V5FeO9F3 in Amm2
functional: PBE+U
formation energy: -2.51 eV per atom

NiZr in Pm-3m
functional: DFT (PBE)
formation energy: -0.37 eV per atom
lab value: NiZr (Cmcm): formation enthalpy = -97.1 kJ/mol (powder, calorimetry)